Compound & Symmetry & Theory & Result & lab value \\
\hline
La2C2Cl & C2/c & r²SCAN & reflectance (λ = 450 nm) 35 %; reflectance (λ = 550 nm) 48 %; reflectance (λ = 633 nm) 49 %; reflectance (λ = 650 nm) 51 % & - \\
Eu3InO & Pm-3m & r2SCAN+rVV10 & absorption cross section per particle volume (C_abs/V) for a small sphere immersed in water, 400 to 700 nm 24 μm²/μm³; absorption cross section per particle volume (C_abs/V) for a small sphere immersed in water, 700 to 1350 nm 9.9 μm²/μm³ & - \\
C6H18N2O6P2 & P2_1/c & r2SCAN+rVV10 & electron effective mass m* 1.10 m₀ & - \\
double perovskite Ca2FeReO6 & - & r2SCAN+U & bandgap pressure coefficient α_P -14.6 meV/GPa; computed dE_g/d ln V 2.12 eV; computed derivative of the smallest direct gap with respect to ln V 1.24 eV; fractional change in magnetic moment per fractional change in volume -0.11; bulk modulus of elasticity 146 GPa & bulk modulus 189 GPa (powder, 295 K, synchrotron XRD in a diamond anvil cell to about 30 GPa) \\
KGaPu2Cl8 & P2/m & r2SCAN+rVV10 & cell volume per atom 26.9 Å3/atom & - \\
TiTaBi & P4/nmm & r2SCAN+rVV10 & shear modulus of elasticity 25.9 GPa; E-modulus 68.3 GPa; negative ratio of transverse to axial strain 0.32; volumetric mass density 11 g/cm^3; bulk modulus of elasticity 58.1 GPa; universal anisotropy factor A_U 1.3 & - \\
BaMgAsF & P4/nmm & r²SCAN & average volume of barium atoms by Bader partitioning 25.9 Å³; average volume of magnesium atoms by Bader partitioning 6.7 Å³; average volume of arsenic atoms by Bader partitioning 44.9 Å³; average volume of fluorine atoms by Bader partitioning 15.4 Å³ & - \\
farringtonite Mg3(PO4)2 & - & r²SCAN & bulk modulus B_0 82 GPa & bulk modulus 81.6 GPa (chopinite (Mg-sarcopside), Mg3(PO4)2-II, powder, 300 K, synchrotron energy-dispersive XRD) \\
Ba8Pd2In3 & C2/m & r²SCAN & Fermi-level density of states 0.77 per eV per atom & - \\
Rb2KVI6 & R-3 & r2SCAN+U+rVV10 & per-atom electron population of the occupied Rb(4p) states 6.0; Rb 4p-band center vs. VBM (occupied states) -10.00 eV; per-atom electron population of the occupied K(3p) states 6.0; K 3p-band center vs. VBM (occupied states) -12.93 eV; per-atom electron population of the occupied V(3d) states 3.5; V 3d-band center vs. VBM (occupied states) -1.58 eV & - \\
Rb5AsSe4Cl2 & Amm2 & r2SCAN+rVV10 & m_e*[010] 0.80 m₀; electron effective mass m_e* along the c direction 1.5 m₀; m_e*[100] 28 m₀ & - \\
Rb2PbGeI6 & Fm-3m & r2SCAN+rVV10 & convex hull distance ΔE_hull 71 meV per atom; cohesive energy 2.70 eV/atom; volumetric mass density 4.54 g/cm^3; SOC-corrected formation energy -0.918 eV/atom & - \\